Task: estimate the r2SCAN meta-GGA result for NbGe [P2₁2₁2₁, no. 19].
Answer: volume 16.9 Å³/atom

Task: estimate the r2SCAN+rVV10 result for Ba₄SbBr₃ [P2/c, no. 13].
Answer: volume 37.9 Å³/atom

Q: What does r2SCAN meta-GGA give for Co7Ge3 [C2/m]?
A: The volume is 11.5 Å³/atom.

Q: What does r2SCAN+rVV10 give for GdI₂ [R3m, no. 160]?
A: The volume is 36.5 Å³/atom.

Task: estimate the r2SCAN+rVV10 result for Al₂GaKBr₈ [R-3, no. 148].
Answer: volume 32.2 Å³/atom

Task: estimate the r2SCAN meta-GGA result for Sc4CNS2 [P-3m1].
Answer: volume 14.8 Å³/atom

Task: estimate the r2SCAN meta-GGA result for RbB₆ [Pm-3m, no. 221].
Answer: volume 11.1 Å³/atom

Task: estimate the r2SCAN+rVV10 result for AuRbBr₂Cl [C2/m, no. 12].
Answer: volume 30.8 Å³/atom

Task: estimate the r2SCAN meta-GGA result for CuAuIn2S4 [Fmm2].
Answer: volume 22.8 Å³/atom

Task: estimate the r2SCAN meta-GGA result for SnRuMg₂ [P6₃/mmc, no. 194].
Answer: volume 19.3 Å³/atom

Task: estimate the r2SCAN meta-GGA result for orthorhombic IrV.
Answer: volume 13.6 Å³/atom
As measured, it has a volume of 13.67 Å³/atom (diffraction).

Task: estimate the r2SCAN meta-GGA result for AlPbIO₆ [P312, no. 149].
Answer: volume 13.5 Å³/atom

Task: estimate the r2SCAN meta-GGA result for MnLiKSe₂ [I-4m2, no. 119].
Answer: volume 24.1 Å³/atom

Task: estimate the r2SCAN meta-GGA result for VAlCe₃S₇ [P6₃, no. 173].
Answer: volume 22.4 Å³/atom

Q: What does r2SCAN+rVV10 give for Tl2AgVS4 [C2/c]?
A: The volume is 25.1 Å³/atom.

Task: estimate the r2SCAN meta-GGA result for CuPdCa₂Sb₂ [P-6m2, no. 187].
Answer: volume 24.3 Å³/atom

Q: What does r2SCAN+U give for MnBPO₆H₂ [P3₁21, no. 152]?
A: The volume is 9.7 Å³/atom.

Q: What does r2SCAN meta-GGA give for Ac2MgSnS6 [P21/c]?
A: The volume is 24.0 Å³/atom.

Task: estimate the r2SCAN meta-GGA result for YbAcON [Pca21].
Answer: volume 20.4 Å³/atom

Task: estimate the r2SCAN+rVV10 result for GdInBr6 [C2].
Answer: volume 32.9 Å³/atom

Task: estimate the r2SCAN+U result for MoMnLaCaO₆ [Pc, no. 7].
Answer: volume 12.6 Å³/atom

Task: estimate the r2SCAN meta-GGA result for Ce2Pt2In [P4/mbm].
Answer: volume 23.6 Å³/atom

Task: estimate the r2SCAN+rVV10 result for KHBr₃ [P2₁/c, no. 14].
Answer: volume 29.1 Å³/atom

Q: What does r2SCAN meta-GGA give for InZnSrBa [F-43m, no. 216]?
A: The volume is 34.3 Å³/atom.

Q: What does r2SCAN meta-GGA give for Ba2In3Ga5 [P-4m2]?
A: The volume is 25.4 Å³/atom.

Q: What does r2SCAN meta-GGA give for PtAu5 [Cmmm]?
A: The volume is 17.3 Å³/atom.

Q: What does r2SCAN+rVV10 give for Sn₂In₂RbCl₇ [Imm2, no. 44]?
A: The volume is 32.6 Å³/atom.

Q: What does r2SCAN+rVV10 give for HgSiPH [P3m1, no. 156]?
A: The volume is 20.7 Å³/atom.

Q: What does r2SCAN meta-GGA give for Sn₂IrCoLa [P4/nmm, no. 129]?
A: The volume is 21.1 Å³/atom.

Q: What does r2SCAN meta-GGA give for Zn₃Cu₂La₂ [C2/m, no. 12]?
A: The volume is 19.8 Å³/atom.

Q: What does r2SCAN+rVV10 give for Cu₂AgCl₆ [P-1, no. 2]?
A: The volume is 22.0 Å³/atom.

Task: estimate the r2SCAN+U+rVV10 result for MnCoO₄ [C2/m, no. 12].
Answer: volume 10.2 Å³/atom